Calculated properties

* Pt3VSe5Te3 in P3m1, Sb_{Te} (site 2 of 3), 1 in every 9 substituted: r²SCAN+D3(BJ) ΔE_sub 0.1 eV
* PtRhY in Imma, v_{Pt}^{×}, 36-atom supercell, referenced to the pure elements: r²SCAN+SOC (remark: doubtful: it includes the strain energy of another functional's geometry) ΔEf 3.1 eV
* Al2InPSb2 in P3m1, (11-20) surface plane, film thickness 4.3 Å: HISS (remark: doubtful: this k-mesh is coarse for a metal) E_vac − E_CBM 3.5 eV
* HfTa2AlC2 in P63/mmc, Ge substituting for C, 1 in 16: DFT-r2SCAN mean density of states in a window of roughly ±0.4 eV centred on EF 0.270 states/eV per atom
* Ga3Cu11 in Pm: DFT-r2SCAN lattice constant a 4.449 Å, lattice parameter b 4.200 Å, unit cell dimension c 9.269 Å
* SrAgCu in I-4m2, Pt substituting for Cu, 1 in 10: DFT-HSE06 ΔE_sub -1.3 eV
* AuPt2Sc3 in P4/mmm, Sc_{Pt}^{×}, 24 atoms/cell: HISS (remark: doubtful: the average over energy may be far from the value at the Fermi level itself, and can even change the other way) mean density of states in a window of roughly ±0.4 eV centred on EF 0.418 states/eV per atom
* Y5SbBi4 in Immm, (100) surface, 8.8 Å film: DFT-PBEsol electron work function 3.9 eV
* Ru5Cu3V in Imm2: DFT-HSE06 calculated E_gap 0.0 eV
* BeSiP2 in I-42d: DFT-HSE06 C44 92.93 GPa, Poisson's ratio (Hill) 0.198, longitudinal wave speed cL in a polycrystal 9.068 km s⁻¹, polycrystalline transverse sound velocity 5.567 km s⁻¹, elastic Debye temperature θD 717.5 K
* Na2PdSe2 in Cmc21, Cl substituting for Se (site 2 of 2), 8.33% Cl: DFT (LDA) (remark: doubtful: the moment doesn't fit the electron count, so bands are partly filled on this k-mesh) net spin magnetisation per cell 0.664 μB, highest spin moment of any atom 0.135 μB
* YB in Cmcm, (100) surface plane, film thickness 5.3 Å: PET-MAD-S 1.6 (machine-learned potential) surface formation energy 1.9 J/m2
* MoTiS4 in P-6m2, Nb_{Ti}, Nb doping level: 11.1%: r²SCAN+D3(BJ) lattice constant a 3.244 Å, unit cell dimension c 12.15 Å, average of the 6 shortest interatomic distances from the doping site 2.432 Å, relative change in mean atomic volume 0.115 %
* Zn2Rh2MgLi in P1: DFT-PBEsol formation enthalpy -0.3 eV atom⁻¹
* CuPt2 in Pnma, (001) surface plane, film thickness 12.2 Å: DFT-HSE06 mean density of states in a window of roughly ±0.2 eV centred on EF 0.540 states/eV per atom
* ZnLa2BaS5 in I4/mcm, Cd_{Zn}, 1 in every 4 substituted: DFT-HSE06 calculated widest DOS gap near the Fermi level EF 2.219 eV, calculated energy separation between the highest filled and lowest empty states 2.219 eV
* Ga2In2S3Se in Cm, nanosheet, 2 monolayers: PET-MAD-S 1.6+D3(BJ) (machine-learned potential) cleavage energy Ecl 0.3 J/m2
* GaInScN3 in C2, v_{Ga}^{×} (site 1 of 2), 36-atom supercell, referenced to the pure elements: DFT-HSE06 (remark: doubtful: it includes the strain energy of another functional's geometry) ΔEf 6.6 eV
* BiAuSrSe3 in P21/m, (110) surface plane, film thickness 10.8 Å: HISS E_vac − E_CBM 4.0 eV
* Ga8NiCo3Ba4 in Cm: DFT-HSE06 (remark: doubtful: it includes the strain energy of another functional's geometry) formation enthalpy -0.2 eV atom⁻¹
* AuMgCa4 in F-43m: r²SCAN+SOC mean density of states in a window of roughly ±0.4 eV centred on EF 0.841 states/eV per atom
* In4PSb3 in R3m, (11-20) surface plane, film thickness 11.2 Å: DFT-HSE06 calculated smallest valence-to-conduction band gap at the same k-point 1.108 eV
* beta-MnSe: PBEsol+DMFT calculated E_gap 2.4 eV [measured: MnSe (F-43m): band gap 3.4 eV (film)]
* VNi2P3 in Pmc21: DFT-r2SCAN mean density of states in a window of roughly ±0.4 eV centred on EF 0.419 states/eV per atom
* TiZrSi4 in Pmma, (100) surface plane, film thickness 3.6 Å: DFT-r2SCAN electron work function 4.3 eV
* Ti4Zr3HfN4 in Pm, O_{N} (next to 5 Ti and 1 Zr), 1 in every 8 substituted: DFT-PBEsol mean density of states in a window of roughly ±0.4 eV centred on EF 0.525 states/eV per atom
* Al2Ru in I4/mmm, Zr_{Ru}, 1 in every 9 substituted: mBEEF (remark: doubtful: it includes the strain energy of another functional's geometry) ΔE_sub 3.8 eV
* InAsS3, Ti_{As} in a sheet, 1 in every 4 substituted: HSEsol calculated energy separation between the highest filled and lowest empty states 1.510 eV, net spin magnetisation per cell 1 μB, highest spin moment of any atom 0.807 μB
* Fe2Ti4As3 in Amm2, (010) surface plane, film thickness 11.1 Å: DFT-r2SCAN (remark: doubtful) mean density of states in a window of roughly ±0.2 eV centred on EF 0.509 states/eV per atom, spin polarization near the Fermi level -27.80 %, highest spin moment of any atom 3.026 μB
* CrFrSe2 in R3m, (11-20) surface plane, film thickness 3.9 Å: revTPSS (remark: doubtful: it includes the strain energy of another functional's geometry) surface formation energy 0.2 J/m2
* Ga5FeZr in P4/mmm, v_{Fe}^{×}, 28 atoms/cell: DFT-r2SCAN mean density of states in a window of roughly ±0.4 eV centred on EF 0.378 states/eV per atom
* HgTl2SiTe4 in I-42m: DFT-PBEsol bulk modulus B0 27 GPa